Calculated properties

Calculations on NbCrO4 (space group I41md) with r2SCAN+U and HSE06 yield a second-order elastic constant C11 of 465 GPa, a second-order elastic constant C12 of 25.8 GPa, a second-order elastic constant C13 of 154 GPa, a second-order elastic constant C33 of 432 GPa, a second-order elastic constant C44 of 111 GPa and a second-order elastic constant C66 of 42.9 GPa.
With r²SCAN, we obtain for Nd3TaO7 (space group C2221) a second-order elastic constant C44 of 103 GPa, a second-order elastic constant C55 of 80.3 GPa and a second-order elastic constant C66 of 72.8 GPa.
Calculations on BiGaPd2Zr2 (space group I-42d) with r²SCAN yield a second-order elastic constant C11 of 179 GPa, a second-order elastic constant C12 of 95.2 GPa, a second-order elastic constant C13 of 93.2 GPa, a second-order elastic constant C33 of 178 GPa, a second-order elastic constant C44 of 62.1 GPa and a second-order elastic constant C66 of 62.3 GPa.
With r2SCAN+rVV10 and r2SCAN, we obtain for SrAs (space group P-6m2) a second-order elastic constant C11 of 85.1 GPa, a second-order elastic constant C12 of 38.4 GPa, a second-order elastic constant C13 of 14.8 GPa, a second-order elastic constant C33 of 79.5 GPa and a second-order elastic constant C44 of 25.4 GPa.
With r²SCAN, we obtain for HgMgS2 (space group P-4m2) a second-order elastic constant C11 of 90.5 GPa, a second-order elastic constant C12 of 37.7 GPa, a second-order elastic constant C13 of 52.2 GPa, a second-order elastic constant C33 of 67.4 GPa, a second-order elastic constant C44 of 25.0 GPa and a second-order elastic constant C66 of 10.4 GPa.
Calculations on Al2Rb4S5 (space group Pna21) with r2SCAN+rVV10 and r2SCAN yield a second-order elastic constant C44 of 10.0 GPa, a second-order elastic constant C55 of 10.6 GPa and a second-order elastic constant C66 of 14.3 GPa.
Calculations on defect chalcopyrite Ga2CdSe4 (space group I-4) with r2SCAN+rVV10 and r2SCAN yield a second-order elastic constant C11 of 59.2 GPa, a second-order elastic constant C12 of 26.7 GPa, a second-order elastic constant C13 of 35.5 GPa, a second-order elastic constant C33 of 57.7 GPa, a second-order elastic constant C44 of 32.5 GPa and a second-order elastic constant C66 of 27.0 GPa.
With r2SCAN+rVV10 and r2SCAN, we obtain for Sr2SiSe4 (space group Ama2) a second-order elastic constant C44 of 19.2 GPa, a second-order elastic constant C55 of 18.3 GPa and a second-order elastic constant C66 of 18.0 GPa.
Calculations on WLa2O6 (space group P212121) with r²SCAN yield a second-order elastic constant C11 of 192 GPa, a second-order elastic constant C12 of 87.0 GPa, a second-order elastic constant C13 of 98.6 GPa, a second-order elastic constant C22 of 175 GPa, a second-order elastic constant C23 of 81.2 GPa and a second-order elastic constant C33 of 176 GPa.
With r2SCAN and PBEsol+U, we obtain for V2ZrSe4 (space group Cm) a second-order elastic constant C11 of 118 GPa, a second-order elastic constant C12 of 32.9 GPa, a second-order elastic constant C13 of 39.5 GPa, a second-order elastic constant C22 of 119 GPa, a second-order elastic constant C23 of 40.1 GPa and a second-order elastic constant C33 of 122 GPa.
With r²SCAN, we obtain for GaCuGeS4 (space group I-4) a second-order elastic constant C11 of 78.9 GPa, a second-order elastic constant C12 of 35.7 GPa, a second-order elastic constant C13 of 39.7 GPa, a second-order elastic constant C33 of 85.0 GPa, a second-order elastic constant C44 of 44.3 GPa and a second-order elastic constant C66 of 47.6 GPa.
With r2SCAN+U and HSE06, we obtain for VOF (space group P21) a second-order elastic constant C44 of 70.3 GPa, a second-order elastic constant C55 of 72.0 GPa, a second-order elastic constant C66 of 130 GPa, a second-order elastic constant C15 of 1.4 GPa, a second-order elastic constant C25 of 1.1 GPa and a second-order elastic constant C35 of 0.2 GPa.
With r²SCAN, we obtain for Al2YN3 (space group Cmc21) a second-order elastic constant C11 of 285 GPa, a second-order elastic constant C12 of 142 GPa, a second-order elastic constant C13 of 106 GPa, a second-order elastic constant C22 of 273 GPa, a second-order elastic constant C23 of 118 GPa and a second-order elastic constant C33 of 297 GPa.
Calculations on CdCu2GeTe2S2 (space group C2) with r²SCAN yield a second-order elastic constant C46 of 0.4 GPa.
With r²SCAN, we obtain for SrBiO5N (space group Cm) a second-order elastic constant C44 of 19.6 GPa, a second-order elastic constant C55 of 17.1 GPa, a second-order elastic constant C66 of 19.5 GPa, a second-order elastic constant C15 of -3.5 GPa, a second-order elastic constant C25 of 0.1 GPa and a second-order elastic constant C35 of 1.6 GPa.
With r²SCAN, we obtain for In3ScS6 (space group R3) a second-order elastic constant C11 of 132 GPa, a second-order elastic constant C12 of 71.8 GPa, a second-order elastic constant C13 of 58.3 GPa, a second-order elastic constant C33 of 123 GPa, a second-order elastic constant C44 of 26.9 GPa and a second-order elastic constant C14 of 1.2 GPa.
Calculations on zinc blende GaSb with r2SCAN+rVV10 and r2SCAN yield a second-order elastic constant C11 of 88.8 GPa, a second-order elastic constant C12 of 39.7 GPa and a second-order elastic constant C44 of 44.2 GPa. Experiment gives it a C11 of 88.5 GPa (ZnS type, single crystal, adiabatic), a C12 of 40.4 GPa (cubic, 298 K) and a C44 of 43.16 GPa (298 K, ultrasonic wave velocities).
With r2SCAN+rVV10 and r2SCAN, we obtain for In2Au2Se3S (space group C2) a second-order elastic constant C44 of 14.8 GPa, a second-order elastic constant C55 of 8.3 GPa, a second-order elastic constant C66 of 25.6 GPa, a second-order elastic constant C15 of -1.1 GPa, a second-order elastic constant C25 of 6.9 GPa and a second-order elastic constant C35 of 2.1 GPa.
With r2SCAN+rVV10 and r2SCAN, we obtain for Ge7F16 (space group Cc) a second-order elastic constant C44 of 16.1 GPa, a second-order elastic constant C55 of 16.8 GPa, a second-order elastic constant C66 of 9.7 GPa, a second-order elastic constant C15 of -2.5 GPa, a second-order elastic constant C25 of -0.6 GPa and a second-order elastic constant C35 of 2.0 GPa.
Calculations on Nb3O5 (space group Cc) with PBEsol+U yield a second-order elastic constant C46 of -24.6 GPa.
Calculations on BiAsN (space group Cm) with r2SCAN+rVV10 and r2SCAN yield a second-order elastic constant C46 of 1.4 GPa.
With r²SCAN, we obtain for chalcopyrite GaCuS2 a second-order elastic constant C11 of 118 GPa, a second-order elastic constant C12 of 68.9 GPa, a second-order elastic constant C13 of 70.5 GPa, a second-order elastic constant C33 of 120 GPa, a second-order elastic constant C44 of 54.3 GPa and a second-order elastic constant C66 of 54.8 GPa.
With r2SCAN+rVV10 and r2SCAN, we obtain for ε-GaTe a second-order elastic constant C11 of 81.1 GPa, a second-order elastic constant C12 of 21.5 GPa, a second-order elastic constant C13 of 9.5 GPa, a second-order elastic constant C33 of 27.6 GPa and a second-order elastic constant C44 of 9.5 GPa.
With r²SCAN, we obtain for WTaAgO6 (space group R3) a second-order elastic constant C11 of 205 GPa, a second-order elastic constant C12 of 110 GPa, a second-order elastic constant C13 of 99.6 GPa, a second-order elastic constant C33 of 237 GPa, a second-order elastic constant C44 of 20.0 GPa and a second-order elastic constant C14 of 23.4 GPa.